At the r²SCAN+D3(BJ) level, a nanosheet of BiSbSe2Te (space group R3m) (1 layer thick) shows an E_f of -0.21 eV per atom.
At the MS-PBEl level, Nb12Se3S (space group Fm-3) (remark: doubtful: it includes the strain energy of another functional's geometry) shows an E_f of -0.17 eV per atom.
At the PBEsol level, zircon-type ScVO4 (space group I41/amd) shows an E_f of -2.91 eV per atom.
At the TM level, TaWN (space group P3m1) (remark: doubtful: it includes the strain energy of another functional's geometry) shows an E_f of -0.36 eV per atom.
At the HSE06 level, O2S3SeTe2Zn8 (space group Pmm2) (remark: doubtful: it includes the strain energy of another functional's geometry) shows an E_f of -0.82 eV per atom.
According to r²SCAN+SOC, Au6HgInMg4 (space group P2/m) (remark: doubtful: it includes the strain energy of another functional's geometry) has an E_f of -0.44 eV per atom.
According to PBEsol, FeGeOS (space group P212121) has an E_f of -0.68 eV per atom.
According to LAK, FrRbK2Br3Cl (space group Pm) (remark: doubtful: it includes the strain energy of another functional's geometry) has an E_f of -2.13 eV per atom.
At the HSE06 level, a sheet of NiBi2F8 (space group C2/m) (1 layer) (remark: not the ground state; doubtful: it includes the strain energy of another functional's geometry) shows an E_f of -2.35 eV per atom.
At the LDA level, C2TiZr2 (space group C2/m) (remark: doubtful: it includes the strain energy of another functional's geometry) shows an E_f of -0.80 eV per atom.
At the HSE06 level, RuTa (space group Cmmm) (remark: doubtful: it includes the strain energy of another functional's geometry) shows an E_f of -0.50 eV per atom.
Measurements on Pd3Zr (P63/mmc) find a formation enthalpy of -338 kJ/mol. At the PET-OMat-S (machine-learned potential) level, Pd3Zr (space group I4/mmm) shows an E_f of -0.78 eV per atom.
At the PBEsol level, Cu2GeHgSSe3 (space group Cm) shows an E_f of -0.26 eV per atom.
At the WC level, AsCoP (space group P21/c) (remark: doubtful: it includes the strain energy of another functional's geometry) shows an E_f of -0.51 eV per atom.
According to PBEsol, Au4Ag (space group C2/m) has an E_f of -0.04 eV per atom.
At the PBEsol level, Mg2Pd2Ga3 (space group C2/m) shows an E_f of -0.56 eV per atom.